First-principles data

compound; space group; measured; functional; remark; result
high-temperature BaSiO3 (001) on top of monoclinic La2SiO5 (010); -; -; r2SCAN+rVV10; -; "interface separation energy 0.922 J/m^2; minimum interfacial distance 2.41 angstrom; interface dipole -0.990 eV"
trigonal GeO2 (10-11)/B1 CdO (100) heterostructure; -; -; r2SCAN+rVV10 with HSE06 band edges; -; "Ev(GeO2) - Ev(CdO) -1.90 eV; Ec(GeO2) - Ec(CdO) 2.65 eV"
P21/m HfSe3(001) on Fm-3m CaF2(110); -; -; r2SCAN+rVV10 with HSE06 band edges; -; "Ev(HfSe3) - Ev(CaF2) 3.02 eV; Ec(HfSe3) - Ec(CaF2) -5.65 eV"
tetragonal Ta5Si3 (110) on top of monoclinic In6S7 (001); -; -; r2SCAN+rVV10; -; "minimum interfacial distance 2.43 angstrom; interface dipole -0.618 eV"
rhombohedral Ni3Se2 (10-11) on top of tetragonal PdS (001); -; -; r2SCAN+rVV10; -; "minimum interfacial distance 2.13 angstrom; interface dipole -0.761 eV"
trigonal CuScS2 (11-20)/hexagonal WSe2 (0001) heterostructure; -; -; r2SCAN+rVV10 with HSE06 band edges; -; "Ev(CuScS2) - Ev(WSe2) -0.0728 eV; Ec(CuScS2) - Ec(WSe2) 0.360 eV"
cubic LaS (100) on top of cubic Co2MnSi (110); -; -; r2SCAN+rVV10; -; "interface separation energy 1.96 J/m^2; minimum interfacial distance 2.66 angstrom; V_CPD -2.75 eV"
P42/mnm RuO2(100) on P4/nmm LaSF(001), fit 2; -; -; r2SCAN+rVV10; this method failed a lab check: work of separation; interface separation energy 0.934 J/m^2
Ru (0001) deposited on MoO3 (100); -; -; r2SCAN+rVV10 with HSE06 band edges; -; electron barrier height 0.404 eV
ZnO/Mg0.375Cd0.0625Zn0.5625O heterojunction on a (0001) ZnO substrate; -; -; HSE06 with spin–orbit coupling; -; "Ec(Mg0.375Cd0.0625Zn0.5625O) - Ec(ZnO) 0.307 eV; theoretical band gap Eg of ZnO 2.47 eV; theoretical band gap Eg of Mg0.375Cd0.0625Zn0.5625O 3.10 eV"
cubic InSb (111)A on top of hexagonal MoS2 (0001); -; -; r2SCAN+rVV10; -; "interface separation energy 0.333 J/m^2; minimum interfacial distance 3.20 angstrom"
hexagonal MoP (10-10) on cubic GaP (110); -; -; r2SCAN+rVV10 with HSE06 band edges; this method failed a lab check: a barrier's change between two metals on one substrate; "electron barrier height 1.17 eV; hole barrier height 1.05 eV"
Cu (001) deposited on ε-TaN-type TaN (11−20); -; -; r2SCAN+rVV10; -; "work of interfacial separation per unit area 2.08 J/m^2; work of adhesion Wad (at most 2γ_metal) 2.08 J/m^2; contact angle 88.2 degrees; equilibrium interface separation deq 1.88 angstrom"
B2 PrHg (100) on cubic CsPbBr3 (100), coincidence cell 2; -; -; r2SCAN+rVV10 with HSE06 band edges; "this method failed a lab check: a barrier's change between two metals on one substrate; 4f levels left out"; hole barrier height 1.69 eV
I-42d CuAlTe2(110) on C2/m As2Te3(201); -; -; r2SCAN+rVV10 with HSE06 band edges; -; "Ev(CuAlTe2) - Ev(As2Te3) 0.231 eV; Ec(CuAlTe2) - Ec(As2Te3) 1.68 eV"
hexagonal PtSb (10-10) on top of orthorhombic NiSi (001); -; -; r2SCAN+rVV10; -; "interface separation energy 1.84 J/m^2; minimum interfacial distance 2.35 angstrom; V_CPD 0.0352 eV"
rhombohedral Bi (0001) on top of cubic YMg (100); -; -; r2SCAN+rVV10; -; "interface separation energy 1.91 J/m^2; minimum interfacial distance 2.97 angstrom; V_CPD 1.03 eV"
CdTe (110) covered by Ru; -; -; r2SCAN with HSE06 band edges; "this method failed a lab check: a barrier's change between two contacts on one III–V crystal; this method failed a lab check: a barrier's change between two nitrides or other such compounds on Si or Ge"; "electron barrier height -0.0255 eV; hole barrier height 1.27 eV"
Pm-3m ZrRu(110) on I41/a SrWO4(001); -; -; r2SCAN+rVV10 with HSE06 band edges; this method failed a lab check: a barrier's change between two metals on one substrate; "electron barrier height 1.01 eV; hole barrier height 4.94 eV"
Cmcm YSi(001) on Pnma YScO3(001); -; -; r2SCAN+rVV10; -; "minimum interfacial distance 1.84 angstrom; interface dipole 0.429 eV"
trigonal BaMg2Bi2 (0001)/half-Heusler NbFeSb (100) heterostructure, coincidence cell 2; -; -; r2SCAN+rVV10 with HSE06 band edges; -; "Ev(BaMg2Bi2) - Ev(NbFeSb) 0.572 eV; Ec(BaMg2Bi2) - Ec(NbFeSb) -0.114 eV"
rhombohedral Ni3Se2 (10-11) on hexagonal WSe2 (0001); -; -; r2SCAN+rVV10 with HSE06 band edges; this method failed a lab check: a barrier's change between two metals on one substrate; "electron barrier height 0.849 eV; hole barrier height 0.567 eV"
orthorhombic KAs (001) on top of rhombohedral NaLuS2 (0001); -; -; r2SCAN+rVV10; -; "interface separation energy 0.658 J/m^2; minimum interfacial distance 2.71 angstrom; interface dipole 0.555 eV"
rhombohedral BaSiF6 (11-20)/hexagonal MoSe2 (0001) heterostructure; -; -; r2SCAN+rVV10 with HSE06 band edges; -; "Ev(BaSiF6) - Ev(MoSe2) -4.95 eV; Ec(BaSiF6) - Ec(MoSe2) 3.97 eV"
Hf4N3; No. 166; -; r2SCAN; -; cell volume per atom 13.2 Å³/atom
Na7Al3O8; No. 2; -; r2SCAN; -; electronic dielectric permittivity εel (r2SCAN meta-GGA) 2.53
tetragonal ZnGeP2 (100)/monoclinic BiO2 (100) heterostructure; -; -; r2SCAN+rVV10 with HSE06 band edges; -; "Ev(ZnGeP2) - Ev(BiO2) 1.17 eV; Ec(ZnGeP2) - Ec(BiO2) 0.732 eV"
cubic double perovskite BYNO; -; Young's modulus = 217 GPa (nanoindentation); r2SCAN; -; "shear modulus 85 GPa; modulus of elasticity 214 GPa"
La8Pb5Ge; No. 82; -; r2SCAN; -; "−ΔE for reaction with Mg(s) 0.07 eV per Mg atom; first-step mass gain due to Mg uptake 14.5 %"
1L SnO in contact with ZrSiSe; -; -; r2SCAN+rVV10 with HSE06 band edges; this method failed a lab check: a barrier's change between two contacts, against spectra; "electron barrier height 2.26 eV; hole barrier height 1.73 eV"
cubic ZrO2 (111) on top of apatite Ca5P3O12F (0001); -; -; r2SCAN+rVV10; -; "interface separation energy 0.778 J/m^2; minimum interfacial distance 2.18 angstrom; interface dipole 1.37 eV"
Cu2GaBSe4; No. 82; -; r2SCAN; -; cell volume per atom 19.3 Å³/atom